DFT results

B2 ScRu | GGA-PBE | V/N: 16.6 Å^3/atom [measured: volume = 16.43 Å³/atom (diffraction)]
scandium gold germanide (ScAuGe) (#186), biaxial ε∥ = -3%, (0001) plane | GGA-PBEsol | lattice strain perpendicular to the (0001) planes: 2.709 %
AlB2-type NbB2 | GGA-PBEsol (remark: without LO-TO splitting) | highest Γ-point phonon frequency: 815 cm^-1
rutile SnO2 (P42/mnm), -0.8% biaxial strain in the (001) plane | GGA-PBEsol | bulk modulus B0: 201 GPa [measured: unstrained SnO2 (P42/mnm): bulk modulus = 205 GPa]
IrRhAl2 intermetallic (#123), 1:1 superlattice | RPBE | ρ × λ (directional average): 19.54 10⁻¹⁶ Ω m² | in-plane ρ0 × λ (⊥ c): 19.30 10⁻¹⁶ Ω m² | ρλ figure of merit for c-axis transport: 20.03 10⁻¹⁶ Ω m² | Poisson's ratio from the Hill-averaged bulk and shear moduli: 0.303 | longitudinal sound velocity vl (polycrystalline): 5.582 km s⁻¹ | transverse elastic wave velocity in the polycrystal: 2.969 km s⁻¹
SrHg intermetallic (#221) | PET-OMAD-S (machine-learned potential) | bulk modulus B0: 31 GPa
B1 InN | r²SCAN | V/N: 12.6 Å^3/atom [measured: InN (P63mc): volume = 15.39 Å³/atom (diffraction)]
orthorhombic CaCl2 (#58) | GGA-PBE | average electron effective mass: 0.97 m₀
rock salt NaF (#225) | PET-OMAD-S (machine-learned potential) | bulk modulus B0: 46 GPa [measured: bulk modulus = 48 GPa (rocksalt, adiabatic)]
Mo, biaxial ε∥ = -1.6%, (001) plane | PET-OMat-S (machine-learned potential) | total energy per atom referenced to zero strain: 12.56 meV atom⁻¹ | mean in-plane stress σ∥ (positive = tensile): -8.134 GPa
CaCu5-type YCu5 | GGA-PBEsol | ρλ figure of merit for c-axis transport: 6.328 10⁻¹⁶ Ω m²
TaNbCo6 (P-6m2) | GGA-PBEsol | V/N: 11.5 Å^3/atom
LiLa3 intermetallic (#221) | GGA-PBE | ΘD (elastic): 135.2 K
lead selenide (PbSe2) (#136) | LAK (remark: doubtful: it includes the strain energy of another functional's geometry) | E_form: 0.10 eV atom⁻¹
ordered Mg0.75Hg0.25Se (#215) | rev-vdW-DF2 | E_form: -0.93 eV atom⁻¹
half-Heusler TiNiSb | GGA-PBEsol | crystal density: 7.483 g/cc | average nearest-neighbour interatomic distance: 2.543 angstrom | cell parameter a: 5.874 angstrom | mean distance between the titanium site and the 4 closest atoms: 2.543 angstrom [measured: a = 5.878 Å (diffraction)]
Ni3Sc2S2 (R-3m) | GGA-PBEsol | computed Eg: 0.00 eV
3C-SiC (F-43m) | GGA-PBEsol | cell parameter a: 4.357 angstrom | crystal density: 3.220 g/cc | average nearest-neighbour interatomic distance: 1.887 angstrom [measured: a = 4.36 Å (β (cubic)), density = 3.2 g/cm³ (3C, 300 K)]
delta-Al3Ni2, uniaxial strain ε = +1% along [0001] | PW91 | density of electronic states g(E) within roughly 0.2 eV on either side of the Fermi level: 0.270 states/eV per atom | σ_uniaxial (tensile > 0): 2.611 GPa
rhombohedral BaTiO3 (#160), uniaxial strain ε = +3% along [0001] | rigid-ion Morse (force field) (remark: doubtful) | total energy per atom referenced to zero strain: 10.70 meV atom⁻¹ | σ_uniaxial (tensile > 0): 8.836 GPa
delafossite ScCuO2 (#166) | LDA (remark: doubtful) | directionally averaged hole effective mass (harmonic mean): 0.887 m₀
NaCl-type CuBr | GGA-PBEsol | Hill-averaged shear modulus GH: 15.61 GPa | E_VRH: 43.44 GPa | elastic tensor component C11: 89.75 GPa | elastic tensor component C12: 55.21 GPa | elastic tensor component C44: 14.59 GPa | ω_max(Γ) of the simulation cell: 146.1 cm^-1
titanium niobium carbide (TiNbC2) (#123) | LDA | V/N: 10.3 Å^3/atom
B1 YAs | r²SCAN | density of electronic states g(E) within roughly 0.2 eV on either side of the Fermi level: 0.078 states/eV per atom | unscreened plasma energy averaged over polarisation directions: 1.755 eV | ρ × λ (directional average): 98.63 10⁻¹⁶ Ω m²